Calculated properties

## Al₂GaInN₄ [R3̄m], at 20 GPa
DFT-PBEsol results
average volume per atom: 8.9 Å³ per atom

## Pt₂HfO₆ [P3̄1m]
BLYP results
average volume per atom: 12.0 Å³ per atom

## ordered HgS₀.₂₅Se₀.₇₅ [R3m]
DFT-r2SCAN results
average volume per atom: 28.7 Å³ per atom

## ZnAu₂ [I4/mmm]
DFT-r2SCAN results
average volume per atom: 16.3 Å³ per atom

## ordered Cd₀.₅Mg₀.₅O [P4/mmm]
DFT-r2SCAN results
average volume per atom: 11.6 Å³ per atom

## aluminum [R3̄m]
DFT-PBEsol results
remark: doubtful: two programs disagree under PBEsol
average volume per atom: 23.2 Å³ per atom
measured: Al (Fm-3m): volume 16.41 Å³/atom (diffraction)

## sulfur [P3₂21], +0.75% uniaxial strain along [0001]
DFT (LDA) results
remark: doubtful: it relaxed to a cell whose proportions differ from the given one's by over 8%
average volume per atom: 21.4 Å³ per atom
measured: unstrained S (Fddd): volume 25.76 Å³/atom (298 K, diffraction)

## NiIrW₂ [Pmm2]
DFT-r2SCAN results
average volume per atom: 14.1 Å³ per atom

## SnPb₂SSe₂ [P3̄m1], +2% biaxial strain in the (10-10) plane
BEEF-vdW results
average volume per atom: 29.8 Å³ per atom

## gray arsenic, -1% uniaxial strain along [11-20]
r2SCAN+D3(BJ) results
average volume per atom: 21.6 Å³ per atom
measured: unstrained As (R-3m): volume 21.52 Å³/atom (299 K, diffraction)

## AlWO₄ [Cmmm]
rMS-RPBEl results
average volume per atom: 10.2 Å³ per atom
measured: AlWO4 (C2/m): volume 9.78 Å³/atom (diffraction)

## SnGeSi4 [Cm]
PET-OMat-S (machine-learned potential) results
average volume per atom: 23.1 Å³ per atom

## Zn₂NiRh [I4/mmm]
DFT-HSE06 results
average volume per atom: 12.7 Å³ per atom

## zinc telluride [P6₄22], +1.5% uniaxial strain along [0001]
DFT-PBEsol results
average volume per atom: 25.2 Å³ per atom
measured: unstrained ZnTe (F-43m): volume 28.22 Å³/atom (diffraction)

## ordered Sc₀.₅Al₀.₅N [Pmmn], +1.5% uniaxial strain along [100]
DFT-r2SCAN results
average volume per atom: 10.0 Å³ per atom

## Pb₂Ge₃C [Imm2]
DFT-HSE06 results
average volume per atom: 23.7 Å³ per atom

## titanium monoselenide [P4/mmm]
DFT-PBEsol results
average volume per atom: 15.7 Å³ per atom
measured: TiSe (P63/mmc): volume 17.06 Å³/atom (diffraction)

## zinc-blende tin carbide [F4̄3m]
GAM results
average volume per atom: 16.6 Å³ per atom

## ilmenite nickel(II) titanate [R3̄], +1.5% uniaxial strain along [1-100]
r2SCAN+rVV10 results
remark: not the ground state
average volume per atom: 10.0 Å³ per atom
measured: unstrained NiTiO3 (R-3): volume 10.08 Å³/atom (diffraction)

## WMo₅ [P4/mmm]
DFT-r2SCAN results
average volume per atom: 15.7 Å³ per atom

## Ga₂CuAuO₄ [P6̄m2], at 8 GPa
DFT-r2SCAN results
average volume per atom: 11.0 Å³ per atom

## Ti4ZnInC2 [P-6m2]
rVV10+U results
average volume per atom: 15.1 Å³ per atom

## W₂NbC [Cmcm]
DFT-r2SCAN results
average volume per atom: 13.4 Å³ per atom

## Cu₃SbTe₃S [R3m]
SevenNet-0 (machine-learned potential) results
average volume per atom: 26.4 Å³ per atom